In5Ga3As8 (space group P3m1), neutral As vacancy (next to 4 In), 32-atom cell / hybrid DFT (HSE06) (remark: doubtful) / net spin moment of the cell: 0.500 μB / largest spin moment on one atom: 0.057 μB
filled skutterudite LaRu₄As₁₂ / HISS / density of states within about 0.4 eV of the Fermi level: 0.249 states/eV per atom
rhombohedral GaAl₆P₄As₃ (space group R3m, No. 160), neutral point defect Al(As) (site 1 of 3), relative to the pure elements, supercell of 42 atoms / hybrid DFT (HSE06) (remark: doubtful: it includes the strain energy of another functional's geometry) / defect formation energy: 4.33 eV
monoclinic GaAlP₂(001) slab (space group P2₁/m, No. 11), 6.4 Å thin film / hybrid DFT (HSE06) / surface energy: 0.68 J/m2
monoclinic PtAu₅Zn₂ (space group Pm, No. 6), pair in the close arrangement / DFT (PBEsol) / density of states within about 0.4 eV of the Fermi level: 0.335 states/eV per atom
monoclinic ZrTi₂PdSi₄ (space group Pm, No. 6) / SevenNet-0 (machine-learned potential) / energy of formation: -0.69 eV/atom
triclinic Ni₈SnAs₂(100) slab (space group P1̄, No. 2), 8.2 Å thin film / HSE12s / computed band gap: 0.00 eV
trigonal NiPt(112̄0) slab (space group P3m1, No. 156), 5.3 Å thin film / DFT (PBEsol) / net moment: 0.55 μB/atom
Li2O (space group Fm-3m) / DFT (PBEsol) / lattice constant a: 4.580 Å; vs experimental value: a = 4.61 Å (fluorite)
monoclinic Pb₃Sn₂Se₂Te₃(100) slab (space group C2/m, No. 12), 12.8 Å thin film / DFT-LDA / computed band gap: 0.29 eV
W4B3 (space group C2/m), (110) surface, 11.8 Å film / DFT (r2SCAN) / surface energy: 3.72 J/m2
hexagonal HfAuAl (space group P6̄m2, No. 187), neutral point defect V(Au), relative to the pure elements, supercell of 36 atoms / MACE-MPA-0 (machine-learned potential) / defect formation energy: 2.28 eV
trigonal Mg₃RhAl₃Si₂ (space group P31m, No. 157), neutral point defect Bᵢ, relative to the pure elements, supercell of 54 atoms / LAK (remark: doubtful: it includes the strain energy of another functional's geometry) / defect formation energy: 0.80 eV
hexagonal Mg₃PtAl₃Ge₂(101̄0) slab (space group P6̄2m, No. 189), 5.8 Å thin film / DFT-LDA / work function: 4.29 eV
cubic Fe₃Ge (space group Pm3̄m, No. 221) / PBEsol+DMFT / largest lasting moment of a d shell in the paramagnet: 1.744 μB / largest instantaneous moment of a d shell: 2.307 μB
Al4PAsSb2 (space group P3m1), (11-20) surface, 10.3 Å film / HISS / electron affinity: 3.71 eV
hexagonal Mn₃GeSn₂ (space group P6/mmm, No. 191), point defect Mg(Sn), 1/12 substitution / DFT (PBEsol) / substitution energy: 0.91 eV
Sc₂Au₃Ag, slab model of the (110) surface, approximately 12 Å thick / DFT (r2SCAN) / work function: 4.24 eV
trigonal Nb₄Ga₂BC (space group P3̄1m, No. 162) / DFT (PBEsol) (remark: doubtful) / energy of mixing from Nb2GaC and Nb2GaB in the P63/mmc structure: -16.60 meV/atom
monoclinic Ta₄CrCo₇ (space group P2/m, No. 10), dopants on mutually distant sites / MGGAC (remark: doubtful: the cells may be in different spin or electronic states, so their differences needn't come from the stated change) / density of states within about 0.4 eV of the Fermi level: 1.169 states/eV per atom
trigonal Zn₈SeTe₇ (space group P3m1, No. 156), point defect Al(Zn) (site 5 of 8), 1/24 substitution / DFT (r2SCAN) / lattice constant a: 4.296 Å / lattice constant c: 28.06 Å / change in volume per atom: 0.684 %
rhombohedral Ru₃IrS₈ (space group R3̄, No. 148) / MACE-MPA-0 (machine-learned potential) / energy of formation: -0.52 eV/atom
tetragonal TiNbSn₄ (space group I4/mcm, No. 140), point defect Mo(Nb), 1/4 substitution / TM (remark: doubtful: it includes the strain energy of another functional's geometry) / substitution energy: 0.08 eV
trigonal K₂AgVCl₆ (space group P3̄m1, No. 164) / SevenNet-0 (machine-learned potential) / lowest optical phonon at the zone centre (negative if imaginary): -27.12 cm⁻¹
monoclinic RhAgTe₄(100) slab (space group P2/m, No. 10), 20.5 Å thin film / DFT (r2SCAN) / work function: 5.16 eV
orthorhombic Cs₂Rb₂Na₈AsP₃ (space group Fmm2, No. 42) / hybrid DFT (HSE06) / computed band gap: 0.77 eV
orthorhombic Y₃ScBiTe₃ (space group Amm2, No. 38) / LAK (remark: doubtful: it includes the strain energy of another functional's geometry) / energy of formation: -1.13 eV/atom
RbHg2InTe4 (space group I222), (010) surface, 4.4 Å film / hybrid DFT (HSE06) / surface energy: 0.08 J/m2
orthorhombic FeSbTe (space group Pnma, No. 62) / DFT (PBEsol) (remark: not the ground state) / volume: 27.0 Å³/atom
rhombohedral Fe₂Co₃Ni₂(112̄0) slab (space group R3m, No. 160), 4.9 Å thin film / DFT (PBEsol) / surface energy: 2.77 J/m2
orthorhombic Ta₃NbP₄(100) slab (space group Imm2, No. 44), 4.9 Å thin film / DFT-LDA / density of states within about 0.2 eV of the Fermi level: 0.872 states/eV per atom
kesterite CZGS, point defect Na(Cu) (site 1 of 2), 1/10 substitution / DD-r²SCANH / computed widest gap near the Fermi level: 2.026 eV / computed gap between filled and empty levels: 2.026 eV; vs experimental value: undoped Cu2ZnGeS4 (I-4): band gap = 2.25 eV (single crystal, spectroscopic ellipsometry at room temperature)